Computed values

DyHf4Ru5 (space group P4/mmm)
functional: r²SCAN
formation energy: -0.8 eV per atom

defect chalcopyrite CdAl2Se4
functional: r2SCAN+rVV10
formation energy: -1.0 eV per atom

Zn2Si2As3P (space group C2)
functional: r2SCAN+rVV10
formation energy: -0.3 eV per atom

RuNbO4 (space group Cmmm)
functional: r²SCAN
formation energy: -2.0 eV per atom

SrMg2Cu9 (space group P63/mmc)
functional: r²SCAN
formation energy: -0.1 eV per atom

Ba2Au3Sn (space group Pmm2)
functional: r2SCAN+rVV10
formation energy: -0.7 eV per atom

Ga32Al15SbO72 (space group P3)
functional: r²SCAN
formation energy: -2.4 eV per atom

LiSrHf7O16 (space group P1)
functional: GGA-PBEsol
formation energy: -3.3 eV per atom

Pd15PtSn4 (space group P4/mmm)
functional: r²SCAN
formation energy: -0.4 eV per atom

AgCuAl2Te4 (space group I-4)
functional: r²SCAN
formation energy: -0.4 eV per atom

Ca5Si3 (space group I4/mcm)
functional: GGA-PBEsol
formation energy: -0.5 eV per atom
experiment: formation enthalpy = -442.4 kJ/mol, or -0.5731 eV/atom (powder, 298 K, Knudsen effusion mass spectrometry and microbalance)

FeSiB (space group Cmcm)
functional: r²SCAN
formation energy: 0.1 eV per atom

SrGd2O4 (space group Pnma)
functional: r2SCAN+rVV10
formation energy: -3.6 eV per atom

Sb2TeSe2 (space group R3m)
functional: r2SCAN+D4
formation energy: -0.2 eV per atom

Ba2InOsO6 (space group Fm-3m)
functional: r²SCAN
formation energy: -2.2 eV per atom

In26GaP27 (space group F-43m)
functional: r2SCAN+rVV10
formation energy: -0.4 eV per atom